{"formula": "trigonal Sn5C4Ge", "sg": "P3m1", "xc": "RPBE", "remark": "doubtful: it includes the strain energy of another functional's geometry", "ΔE_f [eV per atom]": 0.76}
{"formula": "fcc Pt", "xc": "GFN1-xTB (tight binding)", "average volume per atom [Å3/atom]": 17.3, "experiment": "volume 15.08 Å³/atom (diffraction)"}
{"formula": "tetragonal Ni2Ga2Sn", "sg": "P-4c2", "xc": "PBE", "lattice parameter a [Å]": 5.803, "cell length c [Å]": 9.600}
{"formula": "monoclinic ZnCd2WN4", "sg": "Pc", "case": "(001) plane strained biaxially by +0.75%", "xc": "PBE", "electron effective mass m* [m₀]": 0.75}
{"formula": "monoclinic Cu2InGaO4", "sg": "C2/m", "case": "uniaxial strain ε = +1% along [001]", "xc": "r2SCANh+D4", "computed band gap [eV]": 1.60}
{"formula": "hexagonal PdNi2", "sg": "P63/mmc", "xc": "MEAM (force field)", "softest optical mode frequency at q = 0 (negative if unstable) [cm^-1]": 93.37}
{"formula": "PdPtOTe", "sg": "Pmm2", "xc": "PBEsol", "average volume per atom [Å3/atom]": 18.5}
{"formula": "trigonal GaAlN2", "sg": "P3m1", "case": "(0001) plane strained biaxially by +0.8%", "xc": "GLLB-SC", "electron effective mass m* [m₀]": 0.26}
{"formula": "tetragonal HfTaC2", "sg": "P-4m2", "case": "(100) in-plane biaxial strain of +2%, no out-of-plane cell relaxation", "xc": "PBE", "density of states N(E) averaged over approximately E_F ± 0.2 eV [states/eV per atom]": 0.339, "mean carrier speed at the Fermi energy [10⁵ m/s]": 5.831}
{"formula": "cubic GeC7", "sg": "P-43m", "case": "(001) plane strained biaxially by -1%", "xc": "PBE", "average volume per atom [Å3/atom]": 7.1}
{"formula": "monoclinic MoZr2Se6", "sg": "C2/m", "xc": "r2SCAN", "remark": "not the ground state", "density of states N(E) averaged over approximately E_F ± 0.2 eV [states/eV per atom]": 0.358, "spin polarization around the Fermi energy [%]": 86.43, "maximum site-projected spin moment [Bohr magnetons]": 1.845}
{"formula": "bcc Ti", "xc": "WC", "density of states N(E) averaged over approximately E_F ± 0.2 eV [states/eV per atom]": 2.287, "mean carrier speed at the Fermi energy [10⁵ m/s]": 2.970}